Calculated properties

Formula & Space group & Case & Theory & Mn⁴⁺ ²E emission energy [eV] \\
\hline
InAlO₃ & No. 160 & - & a hybrid's calculation of manganese's light (HSE06 ΔSCF on r2SCAN+U's structure, scaled to measurement) & 1.98 \\
Li3NbO4 & P2/c & - & a hybrid's calculation of manganese's light (HSE06 ΔSCF on r2SCAN+U's structure, scaled to measurement) & 1.75 \\
pyrochlore Lu₂Ti₂O₇ & - & ion: Mn4+ & a hybrid's calculation of manganese's light (HSE06 ΔSCF on r2SCAN+U's structure, scaled to measurement) & 1.86 \\